First-principles data

Fe3Pt3PdNi5 (Pm), under uniaxial strain of +0.5% in the [100] direction by PET-OMat-S (machine-learned potential) -> E(ε) − E(0) 0.211 meV atom⁻¹, uniaxial normal stress (compression negative) 1.048 GPa
tantalum nickel sulfide (Cmcm) by PBE+D3(BJ) -> calculated E_gap 0.00 eV [observed: band gap = 0.3 eV (single crystal, 15 K, electronic Raman scattering)]
SrPbSe2 (R-3m), lattice fixed to that of CaPbSe2 by GGA-PBEsol -> lowest ω_opt(Γ) (< 0 if imaginary) 71.93 cm⁻¹
LaScSi2O7 (C2) by MACE-MPA-0+D3(BJ) (machine-learned potential) -> formation enthalpy -3.41 eV per atom